| Formula | Space group | Functional | Theoretical band gap [eV] | experiment |
|---|---|---|---|---|
| beta-RuP4 | #2 | DD-r2SCANH with spin-orbit coupling | 1.66 | band gap = 0.64 eV (h, triclinic, powder, 400 to 550 K, thermal gap, twice the resistivity activation energy, resistivity vs temperature) |
| orthorhombic ordered Zr1.5Ti0.5Ni | #42 | r2SCAN | 0.00 | - |
| rhombohedral La2CoRuO6 | #148 | r2SCAN+U | 0.54 | - |
| Eu2Os2I | P63/mmc | r2SCAN+rVV10 | 0.00 | - |
| Heusler LuPd2In | Fm-3m | PBE | 0.00 | - |
| orthorhombic AgBiI4 | #74 | HSE06 | 1.85 | AgBiI4 (rudorffite, hexagonal setting, R-3m): band gap = 1.72 eV (powder, UV-vis diffuse reflectance) |
| alpha-GeSe | Pnma | r2SCAN+rVV10 | 1.03 | band gap = 1.13 eV (single crystal, room-temperature absorption) |
| tetragonal SrSbI | #129 | HSE06 | 0.00 | - |